Computed values

formula & symmetry & system & functional & remark & top zone-centre optical mode [cm⁻¹] & experimental value \\
\hline
Sn$_{5}$S$_{2}$Se$_{2}$Te & R3m & cell parameters taken from Ge$_{5}$S$_{2}$Se$_{2}$Te & DFT-r2SCAN & without LO-TO splitting & 228 & - \\
CsBeAs & C2/m & - & PET-MAD-S 1.6 (machine-learned potential) & without LO-TO splitting & 627 & - \\
LaAlSe$_{2}$ & Pmn2$_{1}$ & - & PET-OMat-S (machine-learned potential) & without LO-TO splitting & 318 & - \\
AgNi$_{2}$AlO$_{4}$ & I$\bar{4}$2m & - & DFT-r2SCAN & doubtful: the cells may differ in a second way, such as a distortion that only some of them made, so their differences needn't come from the stated change; without LO-TO splitting & 703 & - \\
MgPb2I6 & C2/m & - & r2SCAN+rVV10 & without LO-TO splitting & 203 & - \\
SrRuO4F & C2/m & - & DFT-r2SCAN & without LO-TO splitting & 933 & - \\
In$_{3}$Ga$_{3}$As$_{2}$Sb$_{4}$ & P3m1 & - & DFT-PBEsol & without LO-TO splitting & 241 & - \\
LaMgAuAg & R3m & - & MACE-MPA-0 (machine-learned potential) & without LO-TO splitting & 213 & - \\
PbZn$_{3}$Se$_{3}$Te & P3m1 & - & PET-OMat-S (machine-learned potential) & without LO-TO splitting & 196 & - \\
CdHgZn$_{2}$S$_{4}$ & P$\bar{4}$2m & +1.8% shear deformation between [110] and [001] & Hartree-Fock+SOC & without LO-TO splitting & 313 & - \\
Zn2SeTe & Pmn21 & - & PET-OMAD-S (machine-learned potential) & without LO-TO splitting & 214 & - \\
IrNiCu$_{4}$ & P4/mmm & - & SevenNet-l3i5 (machine-learned potential) & without LO-TO splitting & 268 & - \\
ZnS & P3m1 & -1.5% (10$\bar{1}$0) biaxial strain, out-of-plane dimension fixed & DFT-r2SCAN & without LO-TO splitting & 355 & unstrained ZnS (F-43m): highest zone-centre phonon 277 cm⁻¹ (Raman scattering at room temperature) \\
K$_{2}$AlH$_{5}$ & P4/mmm & - & DFT-r2SCAN & without LO-TO splitting & 1516 & - \\
TiCu2Al & Fm-3m & +3% uniaxial strain along [110] & EAM (force field) & without LO-TO splitting & 273 & - \\
Ca$_{4}$AsP$_{11}$ & P1 & - & PET-OMat-S (machine-learned potential) & without LO-TO splitting & 443 & - \\